Crystal & Space group & Case & Method & Result & lab value \\
\hline
Na2CaOF2 & P4/mmm & - & SCAN & calculated band gap 2.5 eV & - \\
Sr3HfSn2O9 & P4/mmm & - & SevenNet-0 (machine-learned potential) & bulk modulus 147 GPa & - \\
Ta3NbNi8 & P3m1 & [0001]–[1-100] shear strain: +3% & PET-MAD-S 1.6 (machine-learned potential) & energy relative to the unstrained cell 2.397 meV/atom; shear stress 2.053 GPa & - \\
wurtzite indium(III) antimonide & P63mc & - & MACE-MPA-0 (machine-learned potential) & volume 36 Å³/atom & InSb (F-43m): volume = 33.85 Å³/atom (diffraction) \\